{"formula": "Cd2SiO4", "sg": "Fddd", "case": "(001) surface, 8.9 Å film", "xc": "DFT (PBEsol)", "computed smallest direct gap [eV]": 1.339}
{"formula": "wolframite-type ScTaO4", "sg": "P2/c", "xc": "hybrid DFT (HSE06)", "computed smallest direct gap [eV]": 5.837}
{"formula": "SrMg2O3", "sg": "Immm", "case": "(100) surface, 10.0 Å film", "xc": "hybrid DFT (HSE06)", "computed smallest direct gap [eV]": 3.692}
{"formula": "NaBC", "sg": "P63/mmc", "xc": "hybrid DFT (HSE06)", "computed smallest direct gap [eV]": 1.831}
{"formula": "ordered In0.2Ga0.8As (010)", "sg": "Cm", "case": "6.1 Å thick layer", "observed": "In0.2Ga0.8As (alloy, F-43m): band gap = 1.13 eV (film, 300 K, direct, epitaxial single crystal on (100) GaAs, n = 1e17 to 1e18 cm-3, electroreflectance)", "xc": "HSE12s", "computed smallest direct gap [eV]": 1.308}
{"formula": "BeZnTe2 (010)", "sg": "Pna21", "case": "4.1 Å thick layer", "xc": "hybrid DFT (HSE06)", "computed smallest direct gap [eV]": 3.527}
{"formula": "ordered Cd0.5Zn0.5S0.5Se0.5", "sg": "Pmn21", "observed": "Cd0.5Zn0.5S0.5Se0.5 (wurtzite, P63mc): band gap = 2.43 eV (film, 300 K, optical transmission)", "xc": "r²SCAN+SOC", "computed smallest direct gap [eV]": 1.608}
{"formula": "SrZn2P2 (101)", "sg": "I4/mmm", "case": "11.2 Å thick layer", "observed": "bulk SrZn2P2 (P-3m1): smallest direct gap = 1.89 eV (powder, diffuse reflectance)", "xc": "HISS", "computed smallest direct gap [eV]": 2.021}
{"formula": "CdZnSeTe", "sg": "Cc", "case": "(010) surface, 12.9 Å film", "xc": "hybrid DFT (HSE06)", "computed smallest direct gap [eV]": 2.216}
{"formula": "CuGaSTe (010)", "sg": "Cc", "case": "8.0 Å thick layer", "xc": "hybrid DFT (HSE06)", "computed smallest direct gap [eV]": 2.408}
{"formula": "BaSbAsO6 (11-20)", "sg": "P312", "case": "7.7 Å thick layer", "xc": "hybrid DFT (HSE06)", "computed smallest direct gap [eV]": 4.256}
{"formula": "RbLiCd3O4", "sg": "Cm", "xc": "hybrid DFT (HSE06)", "computed smallest direct gap [eV]": 2.121}